SrAg2SnO4 [I4/mmm, No. 139] by DFT-r2SCAN -> density 7.06 g/cm³, energy above competing phases 342 meV/atom, cohesive energy 4.03 eV/atom, states at Fermi level 0.16 per eV per atom
Ti2GeTc3O12 [I41md, No. 109] by r²SCAN+U -> density 5.70 g/cm³, energy above competing phases 13 meV/atom
BeSnAsP [Cc, No. 9] by DFT-r2SCAN -> density 4.61 g/cm³, energy above competing phases 5 meV/atom, cohesive energy 3.60 eV/atom
ZrTa5C2 [P4mm, No. 99] by DFT-r2SCAN -> formation energy -0.42 eV per atom
Tl5PbSi3 [C2/c] by DFT-r2SCAN -> magnetic moment 0.00 μB per atom
MnF3 (manganese(III) fluoride) [P6/m, No. 175] by r²SCAN+U+rVV10 -> volume 15.5 Å³ per atom; vs experiment: MnF3 (C2/c): volume 12.55 Å³/atom (diffraction)
LaTaON2 (lanthanum tantalum oxynitride) [Imma, No. 74] by r²SCAN+rVV10 -> computed band gap 0.85 eV; vs experiment: LaTaON2 (monoclinic perovskite, C2/m): band gap 1.95 eV (powder, UV-vis diffuse reflectance)
Y2AgNiO5 [Pna21, No. 33] by r²SCAN+U -> magnetic moment 0.00 μB per atom